| compound | space group | system | functional | result | measured |
|---|---|---|---|---|---|
| zinc-blende SiGe | - | Ga-on-Si substitution (GaSi), dopant: Ga, 12.5% | GFN1-xTB (tight binding) | calculated largest spacing between adjacent energy levels near the Fermi level 0.251 eV; calculated electronic gap between occupied and empty levels 0.000 eV | Si0.5Ge0.5 (alloy, amorphous): optical gap = 1.43 eV (film, hydrogenated a-Si,Ge:H, about 50 at.% Ge, magnetron sputtered, Tauc plot) |
| Zn2SSe | P3m1 | - | r2SCAN | calculated largest spacing between adjacent energy levels near the Fermi level 2.051 eV; calculated electronic gap between occupied and empty levels 2.051 eV | - |
| Li2ZrWO6 | R3 | - | HSE06@PBE | calculated largest spacing between adjacent energy levels near the Fermi level 5.110 eV; calculated electronic gap between occupied and empty levels 5.110 eV | - |
| BiSb3Se4Te2 | - | neutral Bi-on-Se antisite defect (BiSe) (site 2 of 4) in a sheet, supercell size: 20 atoms | HSE06 | calculated largest spacing between adjacent energy levels near the Fermi level 0.651 eV; calculated electronic gap between occupied and empty levels 0.060 eV; net spin magnetization integrated over the cell 1 Bohr magnetons; maximum local spin moment 0.157 Bohr magnetons | - |
| zirconium diselenide (ZrSe2) | Pca21 | Y-on-Zr substitution (YZr), 1 of 8 replaced | PBE | calculated largest spacing between adjacent energy levels near the Fermi level 0.713 eV; calculated electronic gap between occupied and empty levels 0.000 eV | undoped ZrSe2 (P-3m1): band gap = 1.18 eV |
| AgAlAs2P2 | C2 | Se-on-As substitution (SeAs), 1 of 8 replaced | r2SCAN | calculated largest spacing between adjacent energy levels near the Fermi level 0.479 eV; calculated electronic gap between occupied and empty levels 0.000 eV | - |
| KAlGeO4 | P31c | - | PBEsol+D3(BJ) | calculated largest spacing between adjacent energy levels near the Fermi level 3.824 eV; calculated electronic gap between occupied and empty levels 3.824 eV | - |
| silica (SiO2) | P1 | Ag-on-Si substitution (AgSi) (site 2 of 4), 1 of 8 replaced | HSE06@PBE | calculated largest spacing between adjacent energy levels near the Fermi level 3.719 eV; calculated electronic gap between occupied and empty levels 0.799 eV; net spin magnetization integrated over the cell 1 Bohr magnetons; maximum local spin moment 0.150 Bohr magnetons | undoped SiO2 (quartz, P3121): band gap = 9.0 eV (approximate) |
| Ge2Si3 | Cm | In-on-Si substitution (InSi) (site 3 of 6), 1 of 18 replaced | rSCAN | calculated largest spacing between adjacent energy levels near the Fermi level 0.714 eV; calculated electronic gap between occupied and empty levels 0.000 eV | - |
| Pb2CdI6 | P3m1 | - | HSEsol | calculated largest spacing between adjacent energy levels near the Fermi level 2.691 eV; calculated electronic gap between occupied and empty levels 2.691 eV | - |
| WMo3S4Se4 | Pm | neutral Se vacancy (VSe) (site 4 of 4), supercell size: 24 atoms | HSE06@PBE | calculated largest spacing between adjacent energy levels near the Fermi level 0.853 eV; calculated electronic gap between occupied and empty levels 0.853 eV | - |
| Sc4SSe3Te2 | - | Br substituting for Te in a sheet, 1 in 4 | PBE | calculated largest spacing between adjacent energy levels near the Fermi level 0.311 eV; calculated electronic gap between occupied and empty levels 0.000 eV | - |